{"compound": "K2U3O8(TeO3)2", "space_group": "P-1", "method": "GW (G0W0 from r²SCAN)", "theoretical energy band gap [eV]": 4.15}
{"compound": "Mn0.5Be0.5Se", "space_group": "No. 216", "system": "statistically disordered mixed crystal", "method": "HSE06", "theoretical energy band gap [eV]": 3.05}
{"compound": "kesterite-type Ag2ZnGeSe4", "method": "GW (G0W0 from r²SCAN)", "theoretical energy band gap [eV]": 1.46}
{"compound": "Ba6 P1 Sn2", "space_group": "No. 14", "method": "HSE06", "theoretical energy band gap [eV]": 0.74}
{"compound": "Ag1 Br8 Cu2 Rb3", "space_group": "No. 164", "method": "HSE06", "theoretical energy band gap [eV]": 0.60}
{"compound": "Rb2PtAs2", "space_group": "Cmcm", "method": "GW (G0W0 from r²SCAN)", "theoretical energy band gap [eV]": 1.36}
{"compound": "Cd1 O1", "space_group": "No. 225", "lab value": "band gap 0.8 eV (rock-salt, 298 K, indirect)", "method": "GW (G0W0 from HSE06)", "theoretical energy band gap [eV]": 1.42}
{"compound": "Bi1 Ce1 Li2 S4", "space_group": "No. 10", "method": "HSE06", "theoretical energy band gap [eV]": 2.44}
{"compound": "Na6ZnF12", "space_group": "R-3", "method": "HSE06", "theoretical energy band gap [eV]": 0.71}
{"compound": "O21 Se6 Sr4 V2", "space_group": "No. 43", "system": "geometry: r2SCAN", "lab value": "band gap 2.66 eV (powder, UV-vis diffuse reflectance)", "method": "G0W0 from r²SCAN", "theoretical energy band gap [eV]": 5.09}
{"compound": "Eu1 Ni6 S8", "space_group": "No. 148", "method": "HSE06", "theoretical energy band gap [eV]": 0.26}
{"compound": "Ba3La4O9", "space_group": "R3", "method": "GW (G0W0 from r²SCAN)", "theoretical energy band gap [eV]": 4.68}
{"compound": "chalcopyrite AgInSe2", "system": "at the r2SCAN+rVV10 geometry", "lab value": "band gap 1.24 eV (chalcopyrite, 300 K)", "method": "G0W0 from r²SCAN, plus r²SCAN's shift by spin-orbit coupling", "theoretical energy band gap [eV]": 1.05}
{"compound": "Al1 F6 Mg1", "space_group": "No. 225", "method": "HSE06", "theoretical energy band gap [eV]": 0.44}
{"compound": "Cr1 Eu3 O6", "space_group": "No. 36", "method": "HSE06", "theoretical energy band gap [eV]": 0.14}
{"compound": "ZnMn3O10", "space_group": "P1", "method": "HSE06", "theoretical energy band gap [eV]": 3.40}
{"compound": "KAg2SbS4", "space_group": "I-42m", "system": "on the r2SCAN+rVV10 structure", "method": "G0W0 from HSE06", "theoretical energy band gap [eV]": 1.87}
{"compound": "wurtzite-stannite Cu2CdGeS4", "space_group": "Pmn21", "system": "on the r2SCAN structure", "lab value": "band gap 2.05 eV (orthorhombic wurtzite-like, quoted from earlier experiment)", "method": "G0W0 from r²SCAN", "theoretical energy band gap [eV]": 1.63}
{"compound": "Ba6 Cl2 P3", "space_group": "No. 12", "method": "HSE06", "theoretical energy band gap [eV]": 0.84}
{"compound": "La4 N2 Sb1", "space_group": "No. 63", "method": "r²SCAN", "theoretical energy band gap [eV]": 0.00}
{"compound": "Ce2 Hf1 K2 S6", "space_group": "No. 12", "method": "HSE06", "theoretical energy band gap [eV]": 2.78}
{"compound": "Cs6Cl5", "space_group": "C2/m", "method": "HSE06", "theoretical energy band gap [eV]": 0.70}
{"compound": "Cs2RbCaF6", "space_group": "Fm-3m", "method": "HSE06", "theoretical energy band gap [eV]": 0.12}
{"compound": "O9 Pa1 Sr3 Ti2", "space_group": "No. 164", "method": "HSE06", "theoretical energy band gap [eV]": 0.20}